Calculated properties

r2SCAN predicts that Hf2Ti3Fe6Co2Sn3 (R-3m) has a density ρ of 9.32 g/cm³, a decomposition energy (negative if stable) of 133 meV/atom, an E_coh of 4.79 eV per atom and a N(EF) of 0.49 per eV per atom.
r2SCAN gives Bi4 Co1 La2 (P-4m2, #115) a maximum magnetic moment on an individual atom of 1.84 μ_B, a volume magnetization μ0M of 0.00 T, a Fermi-level spin polarization magnitude of 0.00 % and a ferromagnetic stabilization energy relative to the lowest competing magnetic order of -26 meV per magnetic atom.
r2SCAN+U predicts that Fe2 O9 W2 (C2/c, #15) has a maximum magnetic moment on an individual atom of 3.82 μ_B, a volume magnetization μ0M of 0.00 T and a ferromagnetic stabilization energy relative to the lowest competing magnetic order of -224 meV per magnetic atom.
r2SCAN, by a search for non-collinear orders predicts that Ba3 Ir2 O12 Sr1 Zn2 (Pn-3m, #224) has a net moment μ_net with unconstrained spin directions of 0.00 μB per formula unit.
r2SCAN predicts that Ga2 Ge1 O5 (C2/c, #15) has a density ρ of 6.24 g/cm³, a decomposition energy (negative if stable) of 28 meV/atom and an E_coh of 4.93 eV per atom. Measurements on Ga2 Ge1 O5 (Pnnm) find a density of 4.98 g/cm³.
r2SCAN+rVV10 predicts that B1 H3 Mg3 O6 (P-6m2, #187) has an atomic volume of 13.4 Å3/atom. In experiments on B1 H3 Mg3 O6 (P63/m), the volume is 8.27 Å³/atom (diffraction).
r2SCAN+U gives Mg2Rh2O5 (Pbam) (no spin) an atomic volume of 10.0 Å3/atom.
r2SCAN gives F4 Hg1 Mn1 (I41md, #109) a formation enthalpy of -2.23 eV per atom.